Calculated properties

crystal; space group; system; method; remark; result; experimental value
SnGeO3; R-3; -; rVV10; -; "cell length a 5.051 Å; lattice constant c 20.77 Å; density 5.196 g/cm^3; mean NN distance 1.978 Å"; -
WO3; P21/c, monoclinic; -; DFT (r2SCAN); -; "cell length a 5.284 Å; unit cell dimension b 5.192 Å; lattice constant c 7.742 Å; density 7.252 g/cm^3; lattice angle β of the conventional cell 91.39 °; longest O–X distance (X = first-shell neighbor) 1.997 Å"; WO3 (triclinic, P-1): density 7.27 g/cm³
Sr2TiPtO6; I4/m, tetragonal; -; hybrid DFT (HSE06); -; "cell length a 5.512 Å; lattice constant c 7.871 Å; density 7.142 g/cm^3; mean NN distance 2.077 Å; average bond length from Sr to its 12 closest atoms 2.769 Å"; -
Nb7Au; P4/mmm, tetragonal; -; DFT (r2SCAN); -; "cell length a 6.520 Å; lattice constant c 3.370 Å; density 9.823 g/cm^3; mean NN distance 2.834 Å"; -
GaB4P4Sb; I-4; -; DFT (r2SCAN); -; "cell length a 7.651 Å; lattice constant c 4.878 Å; density 4.171 g/cm^3; mean NN distance 2.047 Å"; -
Ti3Ni2Au3; P-62m, hexagonal; -; DFT (r2SCAN); -; "cell length a 6.765 Å; lattice constant c 3.067 Å; density 11.64 g/cm^3; mean NN distance 2.572 Å"; -
CaO2; C2/c, monoclinic; under biaxial strain of -4.5% in the (001) plane; DFT (r2SCAN); -; "cell length a 6.782 Å; unit cell dimension b 3.407 Å; lattice constant c 6.837 Å; density 3.412 g/cm^3; mean NN distance 1.778 Å; min. Ca–1NN distance 2.355 Å"; unstrained CaO2 (I4/mmm): density 3.23 g/cm³
CaRuP; P4/nmm, tetragonal; -; DFT (r2SCAN); doubtful: the cell's symmetry or starting geometry may have kept it from a lower structure; "cell length a 4.069 Å; lattice constant c 6.691 Å; density 5.161 g/cm^3; mean NN distance 2.588 Å; average bond length from Ca to its 8 closest atoms 3.034 Å"; -
SrHfO3; Cmcm, orthorhombic; under biaxial strain of +1.5% in the (001) plane; DFT (r2SCAN); -; "cell length a 3.254 Å; unit cell dimension b 10.97 Å; lattice constant c 7.719 Å; density 7.568 g/cm^3; mean NN distance 2.180 Å; min. Sr–1NN distance 2.483 Å"; unstrained SrHfO3 (perovskite): density 7.74 g/cm³ (from unit-cell volume)
NbIr; Cmcm, orthorhombic; -; DFT (PBEsol); -; "cell length a 2.873 Å; unit cell dimension b 10.02 Å; lattice constant c 4.461 Å; density 14.76 g/cm^3; mean NN distance 2.597 Å"; NbIr (L1_0, P4/mmm): density 15.2 g/cm³
La3YO6; P3m1, trigonal; -; hybrid DFT (HSE06); -; "cell length a 3.857 Å; lattice constant c 12.12 Å; density 6.395 g/cm^3; mean NN distance 2.370 Å"; -
La6MnZnN2; I4/mmm, tetragonal; under biaxial strain of +1.2% in the (110) plane; DFT (PBEsol); -; "cell length a 5.360 Å; lattice constant c 16.36 Å; density 6.936 g/cm^3; mean NN distance 2.601 Å; min. Zn–1NN distance 3.178 Å; longest Zn–X distance (X = first-shell neighbor) 3.178 Å"; -
Ga4As3Bi; P-43m; -; DFT (r2SCAN); -; "cell length a 5.840 Å; density 5.942 g/cm^3; mean NN distance 2.511 Å"; -
Sr2CuZnO4; P4/mmm, tetragonal; under biaxial strain of +2% in the (001) plane; DFT (r2SCAN); -; "cell length a 3.852 Å; lattice constant c 8.802 Å; density 4.681 g/cm^3; mean NN distance 2.021 Å; min. Zn–1NN distance 1.751 Å; longest Zn–X distance (X = first-shell neighbor) 1.751 Å"; -
CoPdNi4; P3m1, trigonal; uniaxially strained by -1.2% along [11-20]; DFT (r2SCAN); -; "cell length a 2.542 Å; lattice constant c 12.32 Å; density 9.723 g/cm^3; mean NN distance 2.455 Å; min. Pd–1NN distance 2.510 Å; longest Pd–X distance (X = first-shell neighbor) 2.657 Å"; -
infinite-layer CaCuO2; -; -; DFT (r2SCAN); -; "cell length a 3.833 Å; lattice constant c 3.166 Å; density 4.842 g/cm^3; mean NN distance 2.059 Å"; a = 3.853, c = 3.177 Å (powder)
ZrTiPd; I4mm, tetragonal; -; DFT (r2SCAN); -; "cell length a 3.169 Å; lattice constant c 10.76 Å; density 7.546 g/cm^3; mean NN distance 2.784 Å"; -
Au2HPS4; P1; -; DFT (r2SCAN); -; "cell length a 6.158 Å; unit cell dimension b 6.171 Å; lattice constant c 6.328 Å; density 4.787 g/cm^3; mean NN distance 1.944 Å; min. H–1NN distance 1.351 Å"; -
Cd2Zn2S3Se; Cmm2, orthorhombic; -; DFT (r2SCAN); -; "cell length a 7.979 Å; unit cell dimension b 8.033 Å; lattice constant c 5.769 Å; density 4.767 g/cm^3; mean NN distance 2.415 Å; min. Zn–1NN distance 2.355 Å"; -
SrCaIr2Si2; P4mm, tetragonal; -; DFT (PBEsol); -; "cell length a 4.081 Å; lattice constant c 7.550 Å; density 7.504 g/cm^3; mean NN distance 2.642 Å"; -
Si7C; P-4m2, tetragonal; under biaxial strain of -0.5% in the (001) plane; DFT (r2SCAN); -; "cell length a 3.631 Å; lattice constant c 10.46 Å; density 2.511 g/cm^3; mean NN distance 2.212 Å; min. Si–1NN distance 2.069 Å; longest Si–X distance (X = first-shell neighbor) 2.304 Å"; -
CsNaAsH; P3m1; -; DFT (r2SCAN); -; "cell length a 5.225 Å; lattice constant c 4.944 Å; density 3.294 g/cm^3; mean NN distance 2.316 Å"; -
2H-TaS2; -; uniaxially strained by -1.5% along [1-100]; r2SCAN+D3(BJ); -; "cell length a 3.287 Å; lattice constant c 12.12 Å; density 7.106 g/cm^3; mean NN distance 2.452 Å; min. S–1NN distance 2.452 Å; longest S–X distance (X = first-shell neighbor) 2.467 Å"; "unstrained TaS2 (2H(a), P63/mmc): a = 3.315, c = 12.1 Å; unstrained TaS2 (hexagonal, P63/mmc): density 6.86 g/cm³"
Cd2MgSSe2; P3m1, trigonal; -; hybrid DFT (HSE06); -; "cell length a 7.344 Å; unit cell dimension b 4.241 Å; lattice constant c 10.35 Å; density 4.523 g/cm^3; mean NN distance 2.553 Å; avg. NN distance (Mg) 2.446 Å"; -
B19 TiPt; Pmma; -1% biaxial strain in the (001) plane; DFT (r2SCAN); -; "cell length a 4.556 Å; unit cell dimension b 2.733 Å; lattice constant c 4.890 Å; density 13.25 g/cm^3; mean NN distance 2.717 Å; min. Ti–1NN distance 2.717 Å"; TiPt (Pmma): a = 4.55 Å (powder, X-ray diffraction, on the paper's own axes)
Ca2HgF6; Immm; -; DFT (r2SCAN); -; "cell length a 3.866 Å; unit cell dimension b 5.486 Å; lattice constant c 11.65 Å; density 5.308 g/cm^3; mean NN distance 2.362 Å; average bond length from Ca to its 8 closest atoms 2.360 Å"; -
LiZrCu4; F-43m; -; DFT (r2SCAN); -; "cell length a 6.916 Å; density 7.076 g/cm^3; mean NN distance 2.574 Å"; -
ScZn3InO6; R3m; at 2 GPa; DFT (r2SCAN); -; "cell length a 3.344 Å; lattice constant c 41.69 Å; density 5.575 g/cm^3; mean NN distance 1.981 Å; min. O–1NN distance 1.931 Å; longest O–X distance (X = first-shell neighbor) 2.192 Å"; -
CsKNa2Te2; P-3m1, trigonal; -; DFT (PBEsol); -; "cell length a 5.344 Å; lattice constant c 8.819 Å; density 3.603 g/cm^3; mean NN distance 3.310 Å"; -
ordered PbSe0.8Te0.2; R-3m, rhombohedral; pressure: 6 GPa; DFT (r2SCAN); -; "cell length a 4.279 Å; lattice constant c 52.30 Å; density 8.890 g/cm^3; mean NN distance 3.009 Å; min. Pb–1NN distance 2.992 Å; longest Pb–X distance (X = first-shell neighbor) 3.133 Å"; -
Si2Se; Cmcm, orthorhombic; pressure: 2 GPa; r2SCAN+rVV10; -; "cell length a 3.872 Å; unit cell dimension b 18.83 Å; lattice constant c 3.588 Å; density 3.431 g/cm^3; mean NN distance 2.305 Å; mean distance between the selenium site and the 2 closest atoms 2.310 Å"; -
In4GaP4Bi; Imm2, orthorhombic; -; DFT (r2SCAN); -; "cell length a 4.213 Å; unit cell dimension b 4.214 Å; lattice constant c 30.15 Å; density 5.348 g/cm^3; mean NN distance 2.557 Å"; -